Computed values

Compound & Space group & Case & Functional & Remark & Result & measured \\
\hline
Cu1 Ga1 Hg1 Te4 Zn1 & I$\bar{4}$, tetragonal & temperature: 300 & Boltzmann equation in PET-MAD, on a structure that the potential relaxed and DFT didn't & - & directionally averaged lattice contribution to the thermal conductivity at room temperature (MLFF + BTE) 2.98 W/m·K; BTE-calculated κ$_{latt}$ in the direction of easiest heat flow at room temperature (ML interatomic potential) 3.08 W/m·K; lowest directional lattice thermal conductivity at room temperature from the Boltzmann transport equation with a machine-learning interatomic potential 2.77 W/m·K; max-to-min anisotropy ratio of the phonon thermal conductivity at room temperature from BTE calculations with a machine-learned force field 1.11; average lattice thermal conductivity without isotope scattering at room temperature from the Boltzmann transport equation with a machine-learned interatomic potential 3.00 W/m·K; MLIP-predicted mean relative line width of the phonon modes at room temperature from the Peierls-Boltzmann equation 1.72 % & - \\
Ag2CuO4 & P21/c & - & r²SCAN+U & - & V/N 11.9 Å³/atom & - \\
Br1 Ga2 Hg4 I1 Te6 & Pm, monoclinic & - & r2SCAN meta-GGA & - & r2SCAN electronic dielectric constant 8.58 & - \\
Mo1 Si4 Ti1 & P4/mmm, tetragonal & - & DFT (PBEsol) & - & D$_{calc}$ 5.23 g/cc; formation energy ΔE$_{cp}$ relative to the most competing phases 85 meV/atom; N(E$_F$) 0.34 per eV per atom & - \\
Be1 N1 V3 & Cmcm, orthorhombic & - & r2SCAN meta-GGA & - & net magnetic moment μ 0.00 μB per atom & - \\
Li2 O3 V1 & C2/m, monoclinic & - & r²SCAN+U, at 300 K with vibrations & - & mean atomic volume at room temperature including lattice vibrations from r2SCAN with a Hubbard U correction 8.75 Å³/atom & - \\
Ga2 O10 Si3 Tl2 & Fdd2, orthorhombic & temperature: 300 & Boltzmann equation in PET-MAD, on a structure that the potential relaxed and DFT didn't & - & κ$_C$/(κ$_P$ + κ$_C$) at room temperature (phonon BTE, ML potential) 61.12 %; MLIP-BTE ratio of four-phonon to total scattering for heat-conducting modes at room temperature 20.0 %; thermal-conductivity-weighted median phonon mean free path at room temperature from the BTE with a machine-learning interatomic potential 1.1 nm; lattice thermal conductivity along the a axis at room temperature from the Boltzmann transport equation with a machine learning interatomic potential 0.44 W/m·K; MLIP-BTE κ$_l$ ∥ b at room temperature 0.69 W/m·K; lattice thermal conductivity along [001] at room temperature obtained by solving the BTE with MLIP force constants 0.84 W/m·K & - \\
As3 Cs2 Na1 O9 & P2$_1$3, cubic & temperature: 300 & Boltzmann equation in PET-MAD, on a structure that the potential relaxed and DFT didn't & - & directionally averaged lattice contribution to the thermal conductivity at room temperature (MLFF + BTE) 0.39 W/m·K; BTE-calculated κ$_{latt}$ in the direction of easiest heat flow at room temperature (ML interatomic potential) 0.39 W/m·K; lowest directional lattice thermal conductivity at room temperature from the Boltzmann transport equation with a machine-learning interatomic potential 0.39 W/m·K; max-to-min anisotropy ratio of the phonon thermal conductivity at room temperature from BTE calculations with a machine-learned force field 1.00; average lattice thermal conductivity without isotope scattering at room temperature from the Boltzmann transport equation with a machine-learned interatomic potential 0.39 W/m·K; MLIP-predicted mean relative line width of the phonon modes at room temperature from the Peierls-Boltzmann equation 6.20 % & - \\
Ba2MoO5 & P212121 & - & r²SCAN+U & - & net magnetic moment μ 0.00 μB per atom & - \\
Au1 Cu1 S4 Sc2 & Pmc2$_1$, orthorhombic & - & r²SCANh & - & calculated min. direct gap 2.34 eV; D$_{calc}$ 5.04 g/cc & - \\
CuAuInAlTe4 & I-4 & - & r2SCAN meta-GGA & - & D$_{calc}$ 6.30 g/cc; formation energy ΔE$_{cp}$ relative to the most competing phases 25 meV/atom & - \\
Cd2 K1 Pr1 S4 & P$\bar{3}$m1, trigonal & - & HSE06 hybrid DFT & 4f levels left out & calculated min. direct gap 2.79 eV; calculated SOC-corrected band gap 2.75 eV & - \\
Fe1 O3 V1 & R$\bar{3}$, rhombohedral & - & r²SCAN+U & - & net magnetic moment μ 0.60 μB per atom & Fe1 O3 V1 (phase not stated): saturation moment per atom 0.03 μB (4.2 K, at 11 kG, weak net moment, vibrating coil magnetometer) \\
O3 Zn1 Zr1 & R$\bar{3}$c, rhombohedral & - & HSE06 hybrid DFT & - & calculated band gap E$_g$ 5.38 eV & - \\
Bi1 La2 O2 & Ibam, orthorhombic & (112) slab & r2SCAN meta-GGA & - & E$_{surf}$ 0.76 J/m^2 & - \\
Ca1 O6 V2 & C2/m, monoclinic & - & r2SCAN meta-GGA & - & formation enthalpy -2.82 eV/atom & formation enthalpy -2329 kJ/mol (298 K, Kubaschewski's thermochemical tables) \\
π-SnSe & P213 & temperature: 300 & r2SCAN meta-GGA & - & c-axis lattice thermal conductivity at room temperature from the Boltzmann transport equation with r2SCAN 0.57 W/m·K & SnSe (Pnma): thermal conductivity 1.9 W/(m K) (single crystal, along c, 300 K, total) \\
Sc3O2S2 & P-6m2 & - & r²SCAN with the coupling to phonons & - & electronic heat capacity coefficient calculated with r2SCAN, after any correction for spin-orbit interaction 5.23 mJ/(mol K²) & - \\
Al1 Cu1 Ga1 Ni1 & F$\bar{4}$3m, cubic & spin-orbit: if heavy & phonons alone in r²SCAN, at 300 K & - & resistivity due to phonon scattering at room temperature, calculated with the r2SCAN functional and any correction for spin-orbit interaction 6.82 μΩ·cm; electron mean free path λ at room temperature (r2SCAN, with any SOC correction) 16.8 nm & - \\
Gd2 O7 Sn2 & Fd$\bar{3}$m, cubic & - & HSE06, on the structure from r²SCAN & - & optical dielectric constant ε$_∞$ calculated with HSE06 3.94 & - \\
C1 O1 Ti2 & R$\bar{3}$m, rhombohedral & - & r2SCAN meta-GGA & - & modulus of rigidity (G) 145 GPa; Young's modulus (Y) 362 GPa & - \\
Ag1 Al4 K3 O8 & P2$_1$, monoclinic & - & r²SCAN+rVV10 & - & V/N 13.8 Å³/atom & - \\
Al1 Mg2 Na1 Se4 & Pmn2$_1$, orthorhombic & (230) slab & r2SCAN meta-GGA & - & E$_{surf}$ 0.44 J/m^2 & - \\
Al1 La3 O6 & Cmc2$_1$, orthorhombic & - & r²SCAN, Reuss's bound at 300 K & - & r2SCAN Reuss-averaged bulk modulus at room temperature 117.2 GPa & - \\